DFT results

Task: estimate the r2SCAN, without spin-orbit coupling, over all directions result for Cu3GaAl10O18 in P1, triclinic.
Answer: effective mass of electrons 0.61 mₑ

Task: estimate the r2SCAN+U result for La2Cu2O5 in Pbam, orthorhombic.
Answer: formation enthalpy -2.45 eV per atom

Task: estimate the r2SCAN+rVV10, against HSE06's band edges result for a H interstitial defect in Ag2MgSiTe4 in I-4, tetragonal.
Answer: donor level below the CBM 1.04 eV, acceptor ionisation energy (E_A − E_V) 0.73 eV, distance of the deepest charge transition level from the closer band edge 0.73 eV and defect formation energy of interstitial hydrogen in the +1 charge state for E_F at the top of the valence band 0.99 eV

Task: estimate the r²SCAN result for tetragonal TlInTe2 in I4/mcm, tetragonal.
Answer: G-modulus 13 GPa and Young's modulus (Y) 33 GPa

Task: estimate the r2SCAN+rVV10 result for Cs2PtTe2S(110) surface in C2/m, monoclinic.
Answer: electron affinity E_ea calculated with a semilocal XC functional 2.94 eV and ionisation energy I at the semilocal level 3.50 eV

Task: estimate the r²SCAN result for Ti3SiC in Cmcm, orthorhombic.
Answer: volume per atom 13.5 Å³/atom

Task: estimate the r²SCAN result for Fe5Co2Al in Pmma.
Answer: largest atom-resolved magnetic moment 2.96 Bohr magnetons, magnetisation μ_0M 2.12 T, magnitude of the spin polarization at the Fermi level 16 % and E(lowest non-FM order) − E(FM) 25 meV per magnetic atom

Q: What does r²SCAN give for Na2Nb2Si3O12 in C2/c?
A: The G-modulus is 62 GPa and the Young's modulus (Y) is 157 GPa.

Q: What does r²SCAN give for Hf4ReMnIr2(11-20) surface in R-3m, rhombohedral (without spin polarization)?
A: The γ_surf is 2.64 J m-2.

Task: estimate the r²SCAN result for LuAu3O6 in P3121, trigonal.
Answer: theoretical density 10.40 g/cm3, energy above the lowest-energy combination of other phases 15 meV per atom and cohesive energy E_c 4.26 eV per atom

Task: estimate the r²SCAN result for Y4Os2N in Fd-3m, cubic.
Answer: volume per atom 19.6 Å³/atom

Q: What does r2SCAN+rVV10 give for La4Ir2Te in R-3m, rhombohedral?
A: The volume per atom is 31.3 Å³/atom.

Q: What does r²SCAN give for Zr6CN(11-23) surface in P-31c, trigonal?
A: The γ_surf is 1.93 J m-2.

Q: What does r²SCAN give for Mo4Co3 in P6/mmm, hexagonal?
A: The magnetization M is 0.69 μB/atom.

Q: What does HSE06 give for Y3BO6 in Pnma, orthorhombic?
A: The theoretical minimum direct band gap is 6.41 eV, the theoretical density is 4.76 g/cm3 and the energy above the lowest-energy combination of other phases is 94 meV per atom.

Q: What does r2SCAN+U give for Co2Ge3SbO12 in Cmm2, orthorhombic?
A: The formation enthalpy is -1.57 eV per atom.

Q: What does RPBE give for TlScO3 in Ibca, orthorhombic (compare: mixture)?
A: The V_0 (RPBE) is 14.24 Å³/atom and the ΔE_f (RPBE) is -1.866 eV per atom.

Task: estimate the r²SCAN result for Cu3In5Sn in P3m1, trigonal.
Answer: G-modulus 32 GPa and Young's modulus (Y) 83 GPa

Q: What does r²SCAN give for the (10-15) surface of Hf2BN in P-6m2?
A: The γ_surf is 2.30 J m-2.

Task: estimate the r²SCAN result for Ni3Ge2 in Cmcm.
Answer: theoretical density 8.76 g/cm3, energy above the lowest-energy combination of other phases 25 meV per atom, cohesive energy E_c 4.59 eV per atom and DOS at E_F 0.35 per eV per atom

Task: estimate the r²SCAN result for AgAuAl2O4 in R-3m, rhombohedral.
Answer: G-modulus 68 GPa and Young's modulus (Y) 182 GPa

Task: estimate the r2SCAN, against HSE06's band edges result for N on O's site in PbLaMgTaO6 in R3.
Answer: donor level below the CBM 3.46 eV, acceptor ionisation energy (E_A − E_V) 1.24 eV and depth of the deepest N level 1.24 eV

Task: estimate the PBEsol result for TaN in P63/mmc, hexagonal.
Answer: volume per atom 10.4 Å³/atom
Experiment gives TaN (P63/mmc) a volume of 9.89 Å³/atom (diffraction).

Task: estimate the r2SCAN+rVV10 result for Ca(SCN)2 in C2/c, monoclinic.
Answer: volume per atom 16.8 Å³/atom
As measured, it has a volume of 17.37 Å³/atom (diffraction).